At the PBE level, ordered PtGe0.5Si0.5 (Pmc2_1) (-2% isotropic strain within the (001) plane) shows a volume of 15.9 Å³ per atom.

According to revPBE, PdNiGeSi (Pmn21) (-0.5% biaxial strain in the (100) plane) has a volume of 14.7 Å³ per atom.

At the PBEsol level, MoO6Se (P4/mmm) (external pressure of 7.5 GPa) shows a volume of 12.3 Å³ per atom.

According to PET-OMAD-S (machine-learned potential), CGeSi2 (P3m1) (external pressure of 4 GPa) has a volume of 13.9 Å³ per atom.

According to PBEsol, L12 Pt3V has a volume of 14.5 Å³ per atom. Measurements on it find a volume of 14.49 Å³/atom (diffraction).

At the PBE level, CuN2RbTi (P-4m2) shows a volume of 17.1 Å³ per atom.

At the PBE+U level, Fe3O6Rb5 (I-42d) shows a volume of 20.8 Å³ per atom.

At the PBEsol level, ordered Sn0.5Ge0.5O2 (Cmmm) (+3% uniaxial strain parallel to [001]) shows a volume of 10.9 Å³ per atom.

According to PBEsol, ordered Mg0.125Zn0.875Se (Pm) has a volume of 22.9 Å³ per atom.

According to SCAN, rhombohedral GeSe (R3m) has a volume of 22.8 Å³ per atom. Experiment gives GeSe (Pnma) a volume of 22.57 Å³/atom (diffraction).

According to PBEsol, MgAs2O6 (P42/mnm) has a volume of 9.5 Å³ per atom.

At the r2SCAN level, Cs2Pb2Cl3IBr2 (Pmm2) (+2% biaxial strain in the (001) plane) shows a volume of 42.1 Å³ per atom.

According to PW91, CdZnS2 (P3m1) (+1% uniaxial strain along [11-20]) has a volume of 23.3 Å³ per atom.

At the rigid-ion Morse (force field) level, O8Si2SnTi (P3) (P3 atomic arrangement with 100% mixed pairs) shows a volume of 20.8 Å³ per atom.

According to PBEsol, CoFeLa2O6 (P-1) (+4.5% uniaxial strain parallel to [100]) has a volume of 11.4 Å³ per atom.

At the PBEsol level, zinc-blende copper(II) oxide shows a volume of 11.2 Å³ per atom. In experiments on CuO (C2/c), the volume is 10.13 Å³/atom (diffraction).